We ran PET-MAD-S 1.6 (machine-learned potential) on LaYAgCu [P4mm] and found that its single-crystal elastic constant C44 is 21.84 GPa, its polycrystalline Poisson's ratio ν (Hill average) is 0.342, its speed of sound (longitudinal, polycrystalline) is 3.497 km/s, its polycrystalline shear wave velocity is 1.714 km/s and its Debye temperature ΘD from the average sound velocity is 199.4 K.

When Zr2As [I4/mmm] is calculated with DFT-PBEsol, the cell volume per atom is 19.1 Å³/atom.

We ran DFT-PBEsol on W2Ni4Al3Ge3 [I4/mmm] and found that its DOS within ~0.4 eV of EF is 0.530 states/eV per atom.

We ran PET-OMat-S (machine-learned potential) on Ba4MgZn3Al2 [Cm] and found that its cell volume per atom is 31.7 Å³/atom.

We ran DFT-HSE06 on PdAuIn2 [P-3m1] (biaxially strained by +1.5% in the (0001) plane) and found that its DOS within ~0.2 eV of EF is 0.365 states/eV per atom, its mean Fermi speed is 10.43 10⁵ m/s, its E_strained − E_unstrained is 3.981 meV/atom and its half-trace of the in-plane stress tensor (compression negative) is 2.140 GPa.

We ran DFT (LDA) on Ag2ZnSnS2Te2 [Fmm2] (remark: without LO-TO splitting) and found that its maximum zone-center phonon frequency (no LO-TO splitting) is 285 cm-1.

When CaYTeSe [R3m] is calculated with DFT-r2SCAN, the phonon-limited basal-plane resistivity at 300 K is 37.67 μΩ cm, the phonon-limited electrical resistivity ρc at 300 K is 57.57 μΩ cm, the dimensionless electron–phonon coupling λel-ph is 0.445 and the electron mean free path λ (300 K) is 5.132 nm.

We ran DFT-PBEsol on Y4Co4SiGe3 [I4mm] and found that its DOS within ~0.4 eV of EF is 0.897 states/eV per atom, its G_VRH is 58.75 GPa, its E_Hill is 148.2 GPa, its maximum zone-centre vibrational frequency of the computational cell is 354.1 cm-1, its enthalpy of mixing ΔH_mix from the P4/nmm end members YCoSi and YCoGe is 0.839 meV/atom and its polycrystalline Poisson's ratio ν (Hill average) is 0.262.

When HgTe [P3221] (-1% biaxial strain in the (11-20) plane) is calculated with PET-OMAD-S (machine-learned potential) (remark: without LO-TO splitting), the maximum zone-center phonon frequency (no LO-TO splitting) is 170 cm-1. Measurements on HgTe (zinc blende, F-43m) find a highest zone-centre phonon of 116 cm⁻¹ (film, 1.5 K, resonant Raman scattering).

We ran DFT-PBEsol on Nb2CoIr3 [R-3m] and found that its lattice parameter a is 5.123 Å, its c is 11.74 Å, its calculated density is 15.33 g/cm3 and its avg. NN distance rNN is 2.585 Å.

When In2Al2P3As [R3m] (-1% uniaxial strain along [0001]) is calculated with rev-vdW-DF2, the computed Eg is 0.98 eV.

We ran DFT-r2SCAN on KInS [Pnma] and found that its calculated density is 3.757 g/cm3, its avg. NN distance rNN is 2.966 Å, its lattice parameter a is 7.944 Å, its b-axis lattice constant is 5.580 Å, its c is 7.417 Å and its mean bond length between the In site and its 2 nearest neighbours is 2.790 Å.

When ordered AlP0.5Sb0.5 [Pmc21] is calculated with DFT-r2SCAN, the lattice parameter a is 4.102 Å, the b-axis lattice constant is 7.115 Å, the c is 6.753 Å, the calculated density is 3.483 g/cm3, the avg. NN distance rNN is 2.453 Å and the shortest P–X distance (X in the first shell) is 2.382 Å.

When BiP3S2Te4 [R3m] is calculated with rVV10 (remark: without LO-TO splitting), the maximum zone-center phonon frequency (no LO-TO splitting) is 269 cm-1.

We ran TPSS on thortveitite-type scandium digermanate and found that its computed Eg is 4.73 eV.

When Sr4Te2BrCl3 [Cm] is calculated with r²SCAN+rVV10, the cell volume per atom is 32.4 Å³/atom.

We ran r²SCAN+D3(BJ) on AuSH [P-1] (remark: without LO-TO splitting) and found that its maximum zone-center phonon frequency (no LO-TO splitting) is 4203 cm-1.

We ran PBEsol+D3(BJ) on CsSrInBr6 [P312] (remark: doubtful: it includes the strain energy of another functional's geometry) and found that its formation energy is -1.72 eV atom⁻¹.

When Ta2FeCoPd4 [Cmmm] is calculated with DFT-r2SCAN (remark: without LO-TO splitting), the maximum zone-center phonon frequency (no LO-TO splitting) is 251 cm-1.

We ran PET-OMat-S (machine-learned potential) on TiNi6Si4 [P-6m2] and found that its cell volume per atom is 12.0 Å³/atom.

When PN2F5 [P1] is calculated with DFT (LDA) (remark: doubtful: it includes the strain energy of another functional's geometry), the formation energy is -2.16 eV atom⁻¹.

When Ca4O3F2 [C2/m] is calculated with PBEsol+D3, the formation energy is -3.57 eV atom⁻¹.

When VCoGa2 [P4/mmm] is calculated with r²SCAN+rVV10, the formation energy is -0.21 eV atom⁻¹.

When Na2LiInBr2Cl4 [P1] is calculated with DFT-r2SCAN (remark: without LO-TO splitting), the maximum zone-center phonon frequency (no LO-TO splitting) is 270 cm-1.

We ran DFT-r2SCAN on LaRu2In2B [P4/mmm] and found that its cell volume per atom is 18.7 Å³/atom.

We ran DFT-PBEsol on Cu3Te2 [R32] (constrained to the Pd3Te2 lattice) and found that its ρλ product along [001] is 11.97 10⁻¹⁶ Ω m².

When Ba4PTe2I [I4/mmm] is calculated with DFT-r2SCAN, the computed minimum vertical band gap is 1.166 eV.

We ran r²SCAN+D3(BJ) on Sr2H4SeS3 [Cm] (-3% strain along [001], no Poisson relaxation) and found that its E_strained − E_unstrained is 2.252 meV/atom and its uniaxial tensile stress (negative in compression) is -1.090 GPa.

When LaAu2Pb2 [I4/mmm] is calculated with DFT-r2SCAN, the cell volume per atom is 26.9 Å³/atom.

We ran LDA+SOC on PbFBr [P4/nmm] (remark: doubtful: it includes the strain energy of another functional's geometry) and found that its formation energy is -1.85 eV atom⁻¹.

We ran PBE0 on CaSn2Br6 [R-3m] and found that its computed Eg is 3.51 eV.

We ran HISS on GaRh3 [I4/mmm] and found that its DOS within ~0.2 eV of EF is 0.284 states/eV per atom and its mean Fermi speed is 4.437 10⁵ m/s.